According to r2SCAN, Ca₆NSi₂ (space group Fm-3m) has a V/N of 24.6 Å3/atom.

According to r²SCAN+rVV10, Cs6Cl5 (space group C2/m) has a V/N of 46.0 Å3/atom.

According to r2SCAN, Ca₃Co₂La₄ (space group C2/m) has a V/N of 35.7 Å3/atom.

According to r2SCAN, Zr5TiNi6 (space group C2/m) has a V/N of 16.0 Å3/atom.

According to r²SCAN+rVV10, Y4ZnPTe2 (space group P2/m) has a V/N of 26.4 Å3/atom.

At the r2SCAN level, CLa₂Sr (space group P-3m1) shows a V/N of 34.1 Å3/atom.

In experiments on TiF2 (Fm-3m), the volume is 11.42 Å³/atom (diffraction). At the r²SCAN+U+rVV10 level, TiF2 (space group Pc) shows a V/N of 12.1 Å3/atom.

At the r²SCAN+rVV10 level, FrS₂U (space group P6₃/mmc) shows a V/N of 30.8 Å3/atom.

According to r²SCAN+rVV10, Br₁₂MnZr₆ (space group R-3) has a V/N of 27.6 Å3/atom.

In the lab, Mg3Sb2 (P-3m1) shows a volume of 26.18 Å³/atom (diffraction). According to revTPSS, anti-La2O3-type Mg₃Sb₂ has a V/N of 26.0 Å3/atom.

Experiment gives C6Cs2LiMnN6 (Fm-3m) a volume of 18.96 Å³/atom (diffraction). At the r2SCAN level, C₆Cs₂LiMnN₆ (space group C2/m) shows a V/N of 18.5 Å3/atom.

According to r²SCAN+rVV10, AsBa₃S (space group P2₁/m) has a V/N of 39.0 Å3/atom.

At the r2SCAN level, In₂N₄Sr₅ (space group Cmce) shows a V/N of 22.3 Å3/atom.

Experiment gives CuFeO2 (R-3m) a volume of 11.41 Å³/atom (diffraction). At the r²SCAN0 level, rhombohedral cuprous ferrite shows a V/N of 11.2 Å3/atom.

At the r²SCAN+rVV10 level, Ba₂O₄Ta (space group C2/m) shows a V/N of 21.3 Å3/atom.

At the r²SCAN+U+rVV10 level, CsCoPuCl6 (space group P21) shows a V/N of 30.1 Å3/atom.

According to r²SCAN+rVV10, K2PaSnS4 (space group P2/m) has a V/N of 27.1 Å3/atom.

At the revTPSS level, LaAgSb2 (space group P4/nmm) shows a V/N of 25.8 Å3/atom.

As measured, HfNiSn (F-43m) has a volume of 18.77 Å³/atom (diffraction). According to MS2, half-Heusler HfNiSn (space group F-43m) has a V/N of 18.3 Å3/atom.

At the r2SCAN level, BaSr5 (space group C2/m) shows a V/N of 58.0 Å3/atom.

At the r²SCAN+rVV10 level, ordered BaIrSn₀.₅Si₀.₅ (space group P4mm) shows a V/N of 29.3 Å3/atom.

At the r2SCAN level, BaLa₅ (space group P4/mmm) shows a V/N of 42.1 Å3/atom.

At the r²SCAN+rVV10 level, BrClTh (space group P3m1) shows a V/N of 28.0 Å3/atom.

At the r2SCAN level, Cr₃Ni₄Rh₄ (space group Immm) shows a V/N of 12.4 Å3/atom.

According to r2SCAN, BaCa₃Sr₃ (space group R-3) has a V/N of 52.4 Å3/atom.

Experiment gives Tb (P63/mmc) a volume of 31.97 Å³/atom (diffraction). According to PBE0, hcp Tb (space group P63/mmc) has a V/N of 33.6 Å3/atom.

As measured, Cd2O7Re2 (Fd-3m) has a volume of 12.13 Å³/atom (diffraction). According to vdW-DF3-opt2, cubic pyrochlore Cd₂O₇Re₂ has a V/N of 12.3 Å3/atom.

According to r²SCAN+rVV10, Pu₃Rb₄S₈U (space group R-3m) has a V/N of 28.4 Å3/atom.

Experimentally, Bi2Se3 (R-3m) has a volume of 28.38 Å³/atom (diffraction). At the PBE0 level, alpha-bismuth selenide shows a V/N of 31.2 Å3/atom.

At the r²SCAN+U+rVV10 level, Cl₈Fe₂Os (space group P-1) shows a V/N of 23.0 Å3/atom.

According to r2SCAN, P3Te2O12 (space group R-3) has a V/N of 13.8 Å3/atom.

According to r2SCAN, VFeSb (space group P-3m1) has a V/N of 16.2 Å3/atom.